Computed values

[r2SCAN+rVV10] HfTe (space group R-3m): heat of formation = -0.43 eV per atom
[r²SCAN] Li11Nb12O36 (space group P1): modulus of rigidity (G) = 66 GPa, Young's modulus E = 164 GPa
[r2SCAN+rVV10] SbNOF6 (space group R3): net magnetization = 0.00 μB/atom
[perturbation theory (r2SCAN)] cadmium zinc arsenide Cd2ZnAs6 (space group F222), temperature: 900, bands: hse06, carriers: holes, doping: 19: high-frequency dielectric constant ε∞ used in the AMSET calculation = 13.1
[r²SCAN] Na4Ca(CN2)3 (space group Im-3m): net magnetization = 0.00 μB/atom
[HSE] 4H-SiC (space group P63mc), temperature: 300: HSE06 κph(300 K) along the crystallographic c axis from the Peierls–Boltzmann equation = 367.02 W m-1 K-1; vs experimental value: thermal conductivity 345 W/(m K) (4H, single crystal, along c, 300 K, semi-insulating)
[r²SCAN] Au3InO6 (space group R-3): density ρ = 10.28 g/cm^3, energy above the convex hull of competing phases = 98 meV per atom, cohesion energy = 3.47 eV per atom
[r²SCAN] hexagonal gadolinia: modulus of rigidity (G) = 50 GPa, Young's modulus E = 135 GPa; vs experimental value: Gd2O3 (C2/m): shear modulus 58.8 GPa (polycrystal, room-temperature moduli extrapolated linearly to zero porosity); Gd2O3 (phase not stated): Young's modulus 124 GPa (ceramic, containing about 2% Tb, sintered at 1500 C)